Ga4B3As7 (space group #8), Zn substitutional on Ga (site 3 of 4), 1 in 12 by hybrid DFT (HSE06) (remark: doubtful) => total magnetic moment per cell 0.000 μB, highest spin magnetic moment among all atomic sites 0.000 μB
Mg2CoSn (space group #194), Sb substitutional on Sn, 1 in 8 by DFT (r2SCAN) => length of lattice vector a 4.390 angstrom, c lattice constant 8.643 angstrom, mean dopant–neighbour distance over the 3 closest atoms 2.500 angstrom, per-atom volume change ΔV/V0 -0.163 %
SrAuAs(11-20) surface (space group #187), 6.7 Å film by DFT (r2SCAN) => surface formation energy 0.84 J m⁻²
ordered Ta0.5Nb0.5N (space group #150), F substitutional on N (next to 2 Nb and 3 Ta), 1 in 18 by DFT (r2SCAN) => length of lattice vector a 5.223 angstrom, c lattice constant 5.861 angstrom, mean dopant–neighbour distance over the 5 closest atoms 2.265 angstrom, per-atom volume change ΔV/V0 1.009 %
Ir3Rh2 (space group I4/mmm), (110) surface, 5.7 Å film by hybrid DFT (HSE06) => DOS within ~0.2 eV of EF 0.964 states/eV per atom
ZrPt6Zn5 (space group #12), neutral vacant Zn site (site 3 of 3), 36-atom cell, from the pure elements by r2SCAN+SOC (remark: doubtful: it includes the strain energy of another functional's geometry) => formation energy E_f 1.54 eV
V4AlC2P (space group P-6m2), (11-20) surface, 4.4 Å film by hybrid DFT (HSE06) => calculated band gap 0.00 eV
RbK3Na2As2 (space group #156) by DFT (r2SCAN) => cell volume per atom 33.2 A^3/atom
Hf2ZrNbS8 (space group #6), 2D slab, 1 layer by r2SCAN+rVV10+SOC => DOS within ~0.2 eV of EF 0.333 states/eV per atom
NiCu2Al3 (space group #123), Au substitutional on Cu, 1 in 8 by DFT-PBEsol => DOS within ~0.4 eV of EF 0.243 states/eV per atom
KFeTi2O6 (space group #15), F substitutional on O (site 3 of 3), 1 in 24 by HISS (remark: not the ground state; doubtful) => calculated largest gap near EF 2.346 eV
YGaI4 (space group #12), neutral vacant I site (next to 2 Ga and 1 Y), 36-atom cell by r2SCAN+rVV10 => highest spin magnetic moment among all atomic sites 0.102 μB
MnPt5P (space group #123) by WC => DOS within ~0.4 eV of EF 0.445 states/eV per atom, spin polarisation near the Fermi level 31.61 %, highest spin magnetic moment among all atomic sites 4.077 μB [experiment: ordered moment = 3.051 μB (for Mn, 9 K, powder neutron diffraction)]
Sn2Si6C7Ge (space group R3m) by DFT (r2SCAN) => length of lattice vector a 3.278 angstrom, c lattice constant 66.00 angstrom
Pt5S2Se3Te5 (space group #156), Sb substitutional on Te (site 4 of 5), 1 in 15 by PET-OMat-S (machine-learned potential) (remark: doubtful: it includes the strain energy of another functional's geometry) => substitution energy 0.08 eV
GeSi12C3 (space group #1), neutral vacant Si site (site 4 of 12), 32-atom cell by DFT-PBEsol (remark: doubtful: it relaxed to a cell whose proportions differ from the given one's by over 8%) => DOS within ~0.4 eV of EF 0.206 states/eV per atom